Simulation summary

formula  symmetry  case  expt.  method  remark  result
rock-salt RbH  Fm-3m  (110) surface, 16.8 Å film  -  optB86b-vdW  -  surface energy σ 0.35 J/m^2
Ru2NiSi6  Immm  (100) surface, 5.8 Å film  -  DFT-PBE  -  surface energy σ 1.26 J/m^2
Al₃Ni₂Pt  Cmmm  (100) slab, 6.2 Å thick  -  DFT-PBEsol  -  work function Φ 4.83 eV
α-MoTe₂  -  2D sheet, 1-layer slab  MoTe2 (P63/mmc): electron affinity 4.14 eV (film, 5.6 nm, UPS valence edge combined with the Tauc gap)  HSE06@PBE  -  EA 3.43 eV
PdHfSi  -  slab cut parallel to the (001) plane, with a thickness of about 11 Å  -  WC  doubtful  work function Φ 3.92 eV
PbCdS2  R-3m  Bi substituting for Pb, 1 in 7  -  DFT-PBE  doubtful: it includes the strain energy of another functional's geometry  ΔE_sub 1.22 eV
PbHgS2  R3m  (11-20) surface, 8.2 Å film  -  HSE06@PBE  -  calculated band-gap energy 2.17 eV
Ti₂PBr  P6̄m2  sulfur atom occupying a bromine lattice site (S_Br), dopant: S, 25%  -  DFT-PBEsol  doubtful: the average over energy may be far from the value at the Fermi level itself, and can even change the other way  mean density of states in a window of roughly ±0.4 eV centred on EF 0.421 states/eV per atom
InY₂N₃  P3̄m1  neutral yttrium on the indium site (Y_In), 24-atom cell, chemical potentials of the pure elements  -  DFT-PBEsol  -  formation energy -3.72 eV
monoclinic CaC₂-II  -  (010) slab, 8.2 Å thick  -  HSE06@PBE  -  EA 2.80 eV
NbTaO₅  Pmc2₁  -  -  revPBE  -  formation energy per atom -2.62 eV/atom
NbTa₂C₃  P3̄m1  lead atom occupying a tantalum lattice site (Pb_Ta), on 1 of 8 sublattice sites  -  DFT-PBEsol  -  lattice parameter a 3.183 Å; lattice parameter c 7.766 Å; mean dopant-site bond length (CN = 6) 2.342 Å; change in cell volume per atom 3.394 %
MoHfN₂  P6̄m2  -  -  revPBE  -  mean density of states in a window of roughly ±0.4 eV centred on EF 0.542 states/eV per atom
Hf3TiO8  Immm  -  -  DFT-PBE  doubtful: it includes the strain energy of another functional's geometry  formation energy per atom -3.43 eV/atom
VO₂(B)  -  -  -  HSE03  -  highest spin moment of any atom 0.822 μ_B
LaNdTe₆  -  neutral neodymium vacancy (V_Nd) in a sheet, 32-site supercell  -  DFT-PBEsol  -  thickness between the outermost atoms 9.213 Å; mean outward relaxation of the nearest neighbours around the defect -0.042 Å; maximum host-atom displacement Δr_max 0.154 Å
MnCo₃  Pm3̄m  (111) slab, 3.9 Å thick  -  DFT-PBE  doubtful  mean density of states in a window of roughly ±0.2 eV centred on EF 2.162 states/eV per atom
Hf2ZrMoPb2  Immm  -  -  DFT-PBEsol  -  lattice parameter a 3.727 Å; length of lattice vector b 4.619 Å; lattice parameter c 15.12 Å; density 12.23 g cm⁻³; average nearest-neighbor distance ⟨dNN⟩ 2.933 Å; shortest interatomic contact 2.897 Å
AlGa3P4  P-43m  -  -  PBEsol+D3  -  mean atomic volume 20.3 A^3/atom
NbW2MoSe8  Pmm2  neutral Se vacancy (site 1 of 4), 24-atom cell  -  DFT-PBE  doubtful  mean density of states in a window of roughly ±0.4 eV centred on EF 0.329 states/eV per atom
WTe2  -  I substituting for Te in a sheet, under +2% of biaxial strain in its plane, 12.5% I  -  DFT-PBEsol  -  thickness between the outermost atoms 3.634 Å; mean dopant-site bond length (CN = 3) 2.777 Å; areal strain based on area per atom 0.000 %
K₃B₂Ta₂NbO₁₂  Amm2  neutral oxygen vacancy (V_O) (site 4 of 7), 40-site supercell  -  DFT-PBEsol  -  mean outward relaxation of the nearest neighbours around the defect 0.061 Å; maximum host-atom displacement Δr_max 0.199 Å
ordered W₀.₇₅Mo₀.₂₅Se₂  Pmm2  sulfur atom occupying a selenium lattice site (S_Se) (site 3 of 4), on 1 of 16 sublattice sites  -  PBE+D3(BJ)  -  lattice parameter a 3.272 Å; length of lattice vector b 12.75 Å; lattice parameter c 5.667 Å; mean dopant-site bond length (CN = 3) 2.411 Å; change in cell volume per atom -0.714 %
MgSrSe₂  P4/mmm  (110) slab, 14.8 Å thick  -  DFT-PBEsol  -  EA 3.47 eV